Computed values

crystal & symmetry & system & functional & remark & result & measured \\
\hline
(010) orthorhombic Ba$_{2}$SrPd surface & Immm, No. 71 & 12.1 Å thick & HSE06 & doubtful: it includes the strain energy of another functional's geometry & surface energy γ 0.35 J/m^2 & - \\
triclinic Pb$_{8}$Sn$_{2}$Se$_{5}$Te$_{5}$ & P1, No. 1 & chlorine atom occupying a tellurium lattice site (Cl$_{\mathrm{Te}}$) (site 2 of 5), substituted fraction x = 1/10 & PBEsol & - & ΔE$_{sub}$ -0.60 eV & - \\
(11$\bar{2}$0) hexagonal ZrTa$_{2}$NbN$_{4}$ surface & P$\bar{6}$m2, No. 187 & 7.5 Å thick & HSE06 & - & workfunction 4.01 eV & - \\
orthorhombic TaPd$_{2}$ & Immm, No. 71 & vanadium atom occupying a palladium lattice site, substituted fraction x = 1/18 & r²SCAN+D3(BJ)-ATM & - & ΔE$_{sub}$ 1.42 eV & - \\
hexagonal Pd$_{6}$Ge$_{2}$S & P$\bar{6}$2m, No. 189 & - & AM05 & - & DOS within ~0.4 eV of E$_{F}$ 0.370 states/eV per atom & - \\
tetragonal Cd$_{4}$Sn$_{4}$SeS$_{5}$Te$_{2}$ & I4mm, No. 107 & - & PBEsol & doubtful: the cell and its end members may not have kept one structure & ΔH$_{mix}$ relative to Cd$_{2}$Sn$_{2}$Se$_{3}$Te (P4mm) and Cd$_{2}$Sn$_{2}$S$_{3}$Te (P4mm) 6.007 meV/atom & - \\
Pd4NiCuSn2 & Pmmm & neutral Pd-on-Sn antisite, 32-atom cell, from the pure elements & LDA & doubtful: it includes the strain energy of another functional's geometry & formation enthalpy 1.27 eV & - \\
monoclinic Zr$_{3}$S$_{3}$Se$_{2}$Te & Cm, No. 8 & 2D sheet, 1L & rev-vdW-DF2 & - & calculated band gap 0.00 eV & - \\
monoclinic nickel(II) pyrovanadate & C2/c, No. 15 & - & HSE06 & not the ground state & formation enthalpy -2.11 eV atom⁻¹ & - \\
(010) orthorhombic magnesium carbodiimide surface & Pnma, No. 62 & 8.1 Å thick & LDA & - & valence band maximum below the vacuum level 5.62 eV & - \\
LaBiO3 & P21/c & (010) surface, 12.7 Å film & TASK & doubtful: the cells may differ in a second way, such as a distortion that only some of them made, so their differences needn't come from the stated change & valence band maximum below the vacuum level 4.67 eV & - \\
orthorhombic Ba$_{5}$In$_{4}$S$_{7}$Te$_{4}$ & Imm2, No. 44 & strontium atom occupying a barium lattice site (Sr$_{\mathrm{Ba}}$) (site 1 of 3), dopant: Sr, 20% & r²SCAN & - & calculated width of the largest electronic gap close to E$_{F}$ 1.708 eV; calculated energy gap between occupied and unoccupied states 1.708 eV & undoped Ba5In4S7Te4 (Imm2): band gap 2.13 eV (optical absorption edge) \\
(100) tetragonal KLiCrO$_{4}$ surface & I$\bar{4}$, No. 82 & 5.5 Å thick & HSE12s & - & calculated band gap 4.87 eV & - \\
orthorhombic Zn$_{2}$PN$_{3}$ & Cmc2$_{1}$, No. 36 & tin atom occupying a zinc lattice site (Sn$_{\mathrm{Zn}}$), substituted fraction x = 1/12 & PBEsol & - & ΔE$_{sub}$ 3.42 eV & - \\
(10$\bar{1}$0) trigonal LiYCu$_{2}$P$_{2}$ surface & P$\bar{3}$m1, No. 164 & 6.8 Å thick & BEEF-vdW & - & DOS within ~0.2 eV of E$_{F}$ 0.153 states/eV per atom & - \\
monoclinic La$_{4}$SiAs$_{2}$Se & P2/m, No. 10 & - & PBEsol & - & Hill-averaged shear modulus G$_{H}$ 38.47 GPa; modulus of elasticity (Hill average) 97.25 GPa; ν (Hill average) 0.264 & - \\
(110) tetragonal FeAuZn surface & P4/nmm, No. 129 & 8.3 Å thick & HSE06 & - & calculated band gap 0.00 eV & - \\
monoclinic RbBr$_{2}$Cl & Cm, No. 8 & - & PBEsol & doubtful & lattice constant a 10.20 angstrom; c 6.215 angstrom & - \\
(001) monoclinic HgSn$_{3}$SbAs surface & P2$_{1}$/m, No. 11 & 8.9 Å thick & r²SCAN & - & surface energy γ 0.33 J/m^2 & - \\
tetragonal YRhAl$_{5}$ & P4/mmm, No. 123 & neutral yttrium-on-aluminum antisite defect (Y$_{\mathrm{Al}}$) (11-fold site), 56 atoms per supercell, pure elements as reference & HSE06 & doubtful: it includes the strain energy of another functional's geometry & formation enthalpy 1.56 eV & - \\
(100) tetragonal CaFeNiSi$_{2}$ surface & I$\bar{4}$m2, No. 119 & 7.7 Å thick & PBEsol & - & workfunction 4.05 eV & - \\
orthorhombic dicopper tin trisulfide & Cmc2$_{1}$, No. 36 & - & PET-MAD-S 1.6 (machine-learned potential) & - & K$_{0}$ 72 GPa & - \\
orthorhombic Cd$_{4}$STe$_{3}$ & Pmm2, No. 25 & antimony atom occupying a cadmium lattice site (Sb$_{\mathrm{Cd}}$) (next to 4 Te), substituted fraction x = 1/16 & r²SCAN+D3(BJ) & doubtful & ΔE$_{sub}$ 2.67 eV & - \\
hexagonal Zr$_{2}$PtPdAl$_{2}$ & P$\bar{6}$m2, No. 187 & neutral aluminum-on-zirconium antisite defect (Al$_{\mathrm{Zr}}$), 36 atoms per supercell, pure elements as reference & PET-OMAD-S (machine-learned potential) & - & formation enthalpy 0.74 eV & - \\